{"compound": "C10H24Cu2N4O8", "space_group": "No. 2", "system": "at 1 GPa", "method": "PBEsol+U+SOC", "remark": "not the ground state", "highest spin moment of any atom [Bohr magnetons]": 0.666, "maximum absolute local orbital moment [Bohr magnetons]": 0.075}
{"compound": "AuSnSb", "space_group": "No. 156", "method": "r2SCAN+D3(BJ)", "electronic density of states near the Fermi level (within about 0.2 eV) [states/eV per atom]": 0.423, "⟨vF⟩ [10⁵ m/s]": 11.49}
{"compound": "Zr2TaMn3", "space_group": "P4/mmm", "system": "+0.8% uniaxial strain along [001]", "method": "PBEsol", "electronic density of states near the Fermi level (within about 0.2 eV) [states/eV per atom]": 0.989, "highest spin moment of any atom [Bohr magnetons]": 0.000, "energy difference ΔE with respect to the unstrained lattice [meV atom⁻¹]": 0.935, "axial stress under uniaxial loading (tensile positive) [GPa]": 2.293}
{"compound": "Ag3HfRh8", "space_group": "P3m1", "method": "r2SCAN", "theoretical energy band gap [eV]": 0.0}
{"compound": "Hf2Pd2SiGe3", "space_group": "Amm2", "method": "r2SCAN", "average volume per atom [Å^3/atom]": 17}
{"compound": "Co7Ge", "space_group": "No. 25", "method": "r2SCAN", "formation enthalpy [eV atom⁻¹]": 0.0}
{"compound": "Sr2RuFeO6", "space_group": "No. 12", "system": "-0.5% uniaxial strain along [100]", "method": "PET-OMat-S (machine-learned potential)", "energy difference ΔE with respect to the unstrained lattice [meV atom⁻¹]": 0.180, "axial stress under uniaxial loading (tensile positive) [GPa]": -0.965}
{"compound": "Cd2Sn2SiO8", "space_group": "No. 12", "system": "at 7.5 GPa", "method": "PBEsol", "theoretical direct gap Eg,dir [eV]": 1.164}
{"compound": "LiBi4Sb3O14", "space_group": "No. 15", "method": "r2SCAN", "remark": "doubtful", "hole effective mass (harmonic mean over directions) [m_e]": 3.912}
{"compound": "Mn23C6", "space_group": "Fm-3m", "system": "at 6 GPa", "method": "GAM", "magnetic moment per atom [μB per atom]": 0.6}
{"compound": "PbPtN", "space_group": "P42/mmc", "method": "r2SCAN", "average volume per atom [Å^3/atom]": 19}
{"compound": "Ta2W3Mo4", "space_group": "P-3m1", "method": "HISS", "average volume per atom [Å^3/atom]": 16}
{"compound": "CaY2O4", "space_group": "No. 227", "method": "MACE-MPA-0+D3(BJ) (machine-learned potential)", "average volume per atom [Å^3/atom]": 16}
{"compound": "brookite (TiO2)", "system": "-1.5% biaxial strain in the (001) plane", "observed": "unstrained TiO2 (Pbca): volume 10.72 Å³/atom (diffraction)", "method": "Buckingham (force field)", "average volume per atom [Å^3/atom]": 10}
{"compound": "ScGaGe", "space_group": "No. 63", "method": "SOGGA", "electronic density of states near the Fermi level (within about 0.2 eV) [states/eV per atom]": 0.345}
{"compound": "RhAl2", "space_group": "No. 139", "method": "HSE06", "electronic density of states near the Fermi level (within about 0.2 eV) [states/eV per atom]": 0.210, "⟨vF⟩ [10⁵ m/s]": 8.032}